Computed values

cubic Al3BAs4 (space group P-43m) by PET-OMAD-S (machine-learned potential) -> average κ_L at room temperature 59.83 W/mK, mean κ_lat of the monoisotopic crystal at room temperature 59.98 W/mK
CsO (space group Immm), +2.4% biaxial strain in the (001) plane by DFT-PBEsol -> atomic volume 26.3 Å3/atom [measured: unstrained CsO (Immm): volume = 26.11 Å³/atom (diffraction)]
CuPt-ordered InAlP2 (space group R3m) by GW (G0W0 from PBE) -> calculated bandgap energy 1.99 eV [measured: Al0.5In0.5P (alloy, F-43m): smallest direct gap = 2.61 eV (film, 6e+17 carriers per cm³, p-type cladding layer in laser structure, photoreflectance)]
cubic OsTe2 (space group Pa-3) by DFT-PBEsol -> compression modulus 149 GPa
rhombohedral CdCN2 (space group R-3m) by DFT (LDA) -> lowest q = 0 optical phonon frequency ν_opt (minus sign if imaginary) 202.8 cm^-1
tetragonal HfNbN (space group P4/nmm), at the lattice parameters of TaNbN by DFT-PBEsol -> electronic density of states near the Fermi level (within about 0.2 eV) 0.602 states/eV per atom, isotropically averaged Drude plasma energy 4.511 eV, basal-plane Drude plasma energy ħω_p 4.874 eV, ħω_p,c 3.680 eV, ⟨ρλ⟩ (orientational average) 10.35 10⁻¹⁶ Ω m², ρ_0λ within the basal plane 9.174 10⁻¹⁶ Ω m²
rock-salt LaSe by DFT-PBE -> atomic volume 28.7 Å3/atom [measured: volume = 27.60 Å³/atom (diffraction)]
cubic YC6 (space group Pm-3m) by SCAN -> formation energy from the elements 2.13 eV per atom
NbAl2 (space group P6/mmm) by DFT-r2SCAN -> electronic density of states near the Fermi level (within about 0.2 eV) 0.597 states/eV per atom, avg. Fermi velocity v_F 4.328 10⁵ m/s, isotropically averaged Drude plasma energy 4.784 eV, basal-plane Drude plasma energy ħω_p 4.688 eV, ħω_p,c 4.972 eV, ⟨ρλ⟩ (orientational average) 11.37 10⁻¹⁶ Ω m²
3C-SiC (space group F-43m), +4.5% biaxial strain in the (110) plane by DFT-PBEsol -> hole eff. mass (directional harmonic avg.) 0.493 m0, Hill-averaged shear modulus G_H 168.8 GPa, Hill-averaged Young's modulus 374.2 GPa, E_strained − E_unstrained 67.15 meV per atom, ⟨σ_∥⟩ (tension positive) 21.68 GPa [measured: unstrained SiC (3C, F-43m): hole mass = 0.45 m_e; unstrained SiC (F-43m): Young's modulus = 450 GPa (polycrystal, CVD, average of commercial grades); unstrained SiC (zinc blende (3C, beta), F-43m): shear modulus = 192 GPa (quoted earlier experiment)]
β-cristobalite SiO2 (space group I-42d) by DFT-PBEsol -> a-axis lattice constant 5.002 Å, c 7.352 Å, density 2.169 g/cc, average nearest-neighbor distance 1.621 Å, minimum first-shell distance around O 1.621 Å, longest O bond length in the first coordination shell 1.621 Å [measured: a = 5.07, c = 7.17 Å (β-cristobalite); SiO2 (amorphous): density = 2.27 g/cm³ (300 K)]
Hf4Ni4SnGe3 (space group P-43m) by DFT-PBEsol -> formation energy from the elements -0.76 eV per atom